DFT results

## HgInPSe (R3m)
r2SCAN+rVV10 results
remark: without LO-TO splitting
top optical phonon: 307 cm⁻¹

## NiGeTeO6 (P-31c)
r2SCAN+U results
remark: without LO-TO splitting
top optical phonon: 744 cm⁻¹

## CaAl2O4 (P21)
r²SCAN results
remark: without LO-TO splitting
top optical phonon: 895 cm⁻¹

## ordered Mg0.5Zn0.5Te (No. 160)
r2SCAN+rVV10 results
remark: without LO-TO splitting
top optical phonon: 270 cm⁻¹

## CaHfN2 (No. 166)
r²SCAN results
remark: without LO-TO splitting
top optical phonon: 633 cm⁻¹

## BaAg2CuV2O8 (No. 2)
r²SCAN results
remark: without LO-TO splitting
top optical phonon: 915 cm⁻¹

## CuAl5S8 thiospinel
r²SCAN results
remark: without LO-TO splitting
top optical phonon: 459 cm⁻¹

## La3Al5O12 (No. 230)
r²SCAN results
remark: without LO-TO splitting
top optical phonon: 804 cm⁻¹

## SrSiO3 (No. 19)
r²SCAN results
remark: without LO-TO splitting
top optical phonon: 1052 cm⁻¹

## Ho2SiO4S (No. 57)
r²SCAN results
remark: without LO-TO splitting
top optical phonon: 999 cm⁻¹

## CoC4N2H4Cl2 (No. 65)
r2SCAN+rVV10 results
remark: has imaginary modes; without LO-TO splitting
top optical phonon: 3242 cm⁻¹

## Gd2MoO6 (No. 142)
r²SCAN results
remark: without LO-TO splitting
top optical phonon: 915 cm⁻¹

## Ti2GeO6 (No. 136)
r²SCAN results
remark: has imaginary modes; without LO-TO splitting
top optical phonon: 817 cm⁻¹

## WSeS (P-3m1)
r2SCAN+rVV10 results
remark: without LO-TO splitting
top optical phonon: 431 cm⁻¹
experiment: WSeS (Janus 2H-type monolayer, P3m1): highest zone-centre phonon 420 cm⁻¹ (monolayer, 298 K, Raman)

## Cu7Ag (No. 225)
r²SCAN results
remark: without LO-TO splitting
top optical phonon: 265 cm⁻¹

## Ba5V3O12F (No. 176)
r²SCAN results
remark: without LO-TO splitting
top optical phonon: 885 cm⁻¹

## Ba3Sn2O7 (Cmmm)
r2SCAN+rVV10 results
remark: without LO-TO splitting
top optical phonon: 704 cm⁻¹

## SrCaFe(PO4)2 (No. 2)
r2SCAN+U results
remark: without LO-TO splitting
top optical phonon: 1138 cm⁻¹

## Mg2GaCr3S8 (R-3m)
r²SCAN results
remark: without LO-TO splitting
top optical phonon: 387 cm⁻¹

## Rb2ThSi3O9 (No. 176)
r²SCAN results
remark: without LO-TO splitting
top optical phonon: 1121 cm⁻¹

## BaZnO2 (No. 152)
r²SCAN results
remark: without LO-TO splitting
top optical phonon: 628 cm⁻¹

## CsICl2 (No. 166)
r2SCAN+rVV10 results
remark: without LO-TO splitting
top optical phonon: 265 cm⁻¹

## Li3RhH6 (No. 62)
r²SCAN results
remark: has imaginary modes; without LO-TO splitting
top optical phonon: 2109 cm⁻¹

## CsZn2HP2O8 (No. 64)
r²SCAN results
remark: has imaginary modes; without LO-TO splitting
top optical phonon: 1481 cm⁻¹